Simulation summary

1. trigonal ordered Al0.5Ga0.5Sb (P3m1): PBEsol lattice constant a 4.327 Å, lattice constant c 7.137 Å, density 4.882 g/cm³, mean distance to the nearest neighbour 2.655 Å, mean distance from Al to its 4 nearest neighbours 2.663 Å
2. orthorhombic Cu2NiCo (Pmmm): PBEsol lattice constant a 2.451 Å, lattice constant b 3.599 Å, lattice constant c 4.927 Å, density 9.349 g/cm³, mean distance to the nearest neighbour 2.451 Å, shortest distance between two atoms 2.451 Å
3. B2 PdCu: PBEsol lattice constant a 2.963 Å, density 10.85 g/cm³, mean distance to the nearest neighbour 2.566 Å, mean distance from Pd to its 8 nearest neighbours 2.566 Å; vs measured: a = 2.978 Å (polycrystal, X-ray diffraction)
4. hexagonal Co6MoNb (P-6m2), Au at the Co position (site 2 of 2), substituted fraction x = 1/18: r²SCAN lattice constant a 5.124 Å, lattice constant c 4.187 Å, mean distance from the doped site to its 12 nearest neighbours 2.625 Å